At the r²SCAN level, BiO₂ (C2/c) (under uniaxial strain of -2.4% in the [100] direction, other dimensions fixed) (remark: without LO-TO splitting) shows a highest Γ-point phonon frequency of 683 cm^-1. At the vdW-DF-C09 level, AuCuY₂ (Fm3̄m) (remark: without LO-TO splitting) shows a highest Γ-point phonon frequency of 171 cm^-1. At the PET-MAD-S 1.6 (machine-learned potential) level, Ba6Sr2MgCa3 (Imm2) (+1.5% uniaxial strain along [100]) (remark: without LO-TO splitting) shows a highest Γ-point phonon frequency of 125 cm^-1. According to r²SCAN+rVV10, TiCu₂Br₆ (R3̄) (remark: without LO-TO splitting) has a highest Γ-point phonon frequency of 256 cm^-1. At the GGA-PBEsol level, hexagonal SnNi₃ (+2.4% [11̄00] uniaxial strain) (remark: without LO-TO splitting) shows a highest Γ-point phonon frequency of 275 cm^-1. At the r²SCAN level, ordered BaHf₀.₅Zr₀.₅O₃ (Fm3̄m) ((001) plane strained biaxially by -1%) (remark: without LO-TO splitting) shows a highest Γ-point phonon frequency of 835 cm^-1. At the HSE level, InCaSeS (R3m) (in the CaYSeS lattice) (remark: without LO-TO splitting) shows a highest Γ-point phonon frequency of 243 cm^-1. According to GGA-PBEsol, SrCr2C2 (I4/mmm) (-1% biaxial strain in the (001) plane) (remark: without LO-TO splitting) has a highest Γ-point phonon frequency of 620 cm^-1. According to GGA-PBEsol, CuRhTe₄ (P2/m) (+1.6% [100] uniaxial strain) (remark: without LO-TO splitting) has a highest Γ-point phonon frequency of 216 cm^-1. At the r²SCAN level, CrMgO₄ (Cmcm) (remark: without LO-TO splitting) shows a highest Γ-point phonon frequency of 1016 cm^-1. According to GGA-PBEsol, Ga₅ZnY (P4/mmm) (remark: without LO-TO splitting) has a highest Γ-point phonon frequency of 222 cm^-1. According to GGA-PBEsol, ordered Pt₄NiZn₀.₅Hg₀.₅ (I4/mmm) (remark: without LO-TO splitting) has a highest Γ-point phonon frequency of 248 cm^-1. At the r²SCAN+D3(BJ) level, Mg₂SiO₄ (Fd3̄m) (remark: without LO-TO splitting) shows a highest Γ-point phonon frequency of 842 cm^-1. In the lab, it shows a highest zone-centre phonon of 834 cm⁻¹ (Raman). According to r²SCAN, defect chalcopyrite In₂CdTe₄ (at a pressure of 1 GPa) (remark: without LO-TO splitting) has a highest Γ-point phonon frequency of 179 cm^-1. In experiments on In2CdTe4 (I-42m) at ambient pressure, the highest zone-centre phonon is 169 cm⁻¹ (infrared reflectivity). According to r²SCAN, IrCdNaH₆ (F4̄3m) (remark: without LO-TO splitting) has a highest Γ-point phonon frequency of 2140 cm^-1. According to r²SCAN, Ga₂In₂Ba (I4/mmm) (at a pressure of 2 GPa) (remark: without LO-TO splitting) has a highest Γ-point phonon frequency of 223 cm^-1.